Computed values

1. GaSb: PBE0 computed direct gap Eg,dir 0.965 eV [lab value: band gap 0.7 eV (sphalerite)]
2. PtAg2Cu3 (space group P4mm): EAM (force field) (remark: doubtful: it relaxed to a cell whose proportions differ from the given one's by over 8%; without LO-TO splitting) maximum zone-center phonon frequency (no LO-TO splitting) 241 cm^-1
3. cubic perovskite KNbO3: SevenNet-0+D3(BJ) (machine-learned potential) lowest optical phonon frequency at Γ (imaginary shown as negative) -185.7 cm^-1
4. GaAl3N4 (space group P-43m): DFT-HSE06 computed VBM–CBM gap 4.7 eV [lab value: GaAl3N4 (alloy, P63mc): band gap 5.2 eV (film, doped, 295 K, photoluminescence)]
5. TaMoCo3Ni3 (space group Pm), -2.25% biaxial strain in the (001) plane: DFT-PBE average volume per atom 12 Å^3/atom
6. MgSiO3 (space group R32): DFT (LDA) (remark: doubtful: it includes the strain energy of another functional's geometry) ΔHf -3.1 eV atom⁻¹ [lab value: MgSiO3 (I): formation enthalpy -1548.9 kJ/mol (298.15 K, HF solution calorimetry)]
7. B1 TiC: DFT-PBEsol c44 171.0 GPa, Tm 3030 K, VRH Poisson's ratio 0.214, longitudinal wave velocity of the polycrystalline aggregate 10.15 km s⁻¹, transverse sound velocity vt of the polycrystalline aggregate 6.119 km s⁻¹, Debye temperature (elastic) 938.2 K [lab value: C44 175 GPa, melting point 3140 °C (mean value), Poisson's ratio 0.19 (face centered cubic), longitudinal speed of sound 10.03 km/s (298 K), transverse speed of sound 6.1 km/s (ceramic, 96% dense, pulse-echo ultrasonic), Debye temperature 929 K (300 K)]
8. Pt6Ge2Si (space group P-62m), +2% uniaxial strain along [1-100]: SevenNet-0 (machine-learned potential) average volume per atom 16 Å^3/atom
9. ZrTa2 (space group I4/mmm), +1.5% uniaxial strain along [001]: EAM (force field) average volume per atom 19 Å^3/atom
10. SrRuSe3 (space group Imma): DFT-PBEsol ΔHf -0.7 eV atom⁻¹
11. Ga2TeSe (space group R3m), +1% biaxial strain in the (0001) plane: HSE06@PBE computed direct gap Eg,dir 0.298 eV [lab value: GaTe0.5Se0.5 (alloy, monoclinic, C2/m): band gap 1.8 eV (nanostructure, photoluminescence)]
12. ScBN2 (space group R3m): DFT-r2SCAN average volume per atom 10 Å^3/atom